crystal & symmetry & system & method & V/N [Å³/atom] & experimental value \\
\hline
ScInAlGaN$_{4}$ & Imma & -1.6% isotropic strain within the (010) plane & PET-OMat-S (machine-learned potential) & 10.4 & - \\
NiAs-type PtBi & P6$_{3}$/mmc & - & DFT-LDA & 22.2 & volume = 22.13 Å³/atom (diffraction) \\
TiNbCu$_{2}$ & Pmm2 & - & DFT (PBE) & 14.9 & - \\
Sn$_{3}$Si$_{5}$ & Cmm2 & under uniaxial strain of -1% in the [100] direction & DFT-LDA & 23.9 & - \\